Calculated properties

W₃MoS₈ (No. 187); HSE06; calculated largest eigenvalue gap in the neighborhood of the Fermi level 1.402 eV; calculated highest occupied to lowest unoccupied eigenvalue gap 1.402 eV; vs measured: Mo0.25W0.75S2 (alloy, P63/mmc): optical gap 1.9 eV (1 layer, reflectance contrast at room temperature)
TiSiTaC₃ (No. 44); PBE; density of states within about 0.4 eV of the Fermi energy 0.364 states/eV per atom
TiV₃Co₂Pd₂Si₄ (No. 6); r2SCAN; density of states within about 0.4 eV of the Fermi energy 0.615 states/eV per atom
Hg₂ZnS₃ (No. 156), neutral point defect V_{Zn}, 24-atom cell; PBE; mean outward relaxation of the nearest neighbours around the defect 0.016 Å; maximum host-atom displacement 0.160 Å
Ga₃Al₃P₅As (No. 1), neutral point defect V_{Al} (next to 1 As and 3 P), 24-atom cell; PBE; mean outward relaxation of the nearest neighbours around the defect -0.039 Å; maximum host-atom displacement 0.257 Å
tetragonal BaTiO₃, neutral point defect V_{Ti}, 40-atom cell; PBE+U; net magnetic moment of the simulation cell (spin only) 3.998 Bohr magnetons; largest on-site spin moment 0.528 Bohr magnetons
vacancy-ordered double perovskite Rb₂PtCl₆, neutral point defect V_{Pt}, 36-atom cell, from the pure elements; r2SCAN+rVV10 (remark: doubtful: it includes the strain energy of another functional's geometry); energy of formation 6.1 eV
AgBiMo₂O₈ (No. 82); PBEsol+U; calculated band gap 1.9 eV
Cd₂Zn₃O₅ (No. 119); r2SCAN; calculated largest eigenvalue gap in the neighborhood of the Fermi level 0.453 eV; calculated highest occupied to lowest unoccupied eigenvalue gap 0.453 eV; vs measured: Cd0.4Zn0.6O (alloy, wurtzite, P63mc): optical gap 2.95 eV (direct, electrodeposited polycrystalline film, optical transmission)
karrooite (MgTi₂O₅); TPSS; calculated direct band gap 2.934 eV; vs measured: band gap 3.6 eV (298 K)
Hf₃Zr₄Sn (No. 25); PBE; a-axis length 3.232 Å; lattice parameter b 10.21 Å; lattice parameter c 5.542 Å
MgZnTe₂ (11-20) (No. 160), 4.4 Å film; LDA (remark: doubtful: it includes the strain energy of another functional's geometry); surface energy per unit area 0.3 J/m2
Cd (No. 225); PBE; a-axis length 4.513 Å; theoretical density 8.124 g cm⁻³; nearest-neighbor distance averaged over all atoms 3.191 Å; mean Cd–neighbor distance (12 nearest neighbors) 3.191 Å; vs measured: Cd (γ): density 8650 kg/m³
Ga₅AlP₃Sb₃ (No. 156), point defect Ge_{Ga} (site 3 of 5), 5% Ge; PBE; a-axis length 4.139 Å; lattice parameter c 20.43 Å; avg. dopant–NN distance (4 neighbors) 2.594 Å; relative variation of the volume per atom 0.397 %
Ge₂SSe (No. 11); r2SCAN+rVV10; cell volume per atom 22 Å³ per atom
Sn2GeSi (Cm), (010) surface, 8.2 Å film; r2SCAN+rVV10 (remark: doubtful: it includes the strain energy of another functional's geometry); surface energy per unit area 0.8 J/m2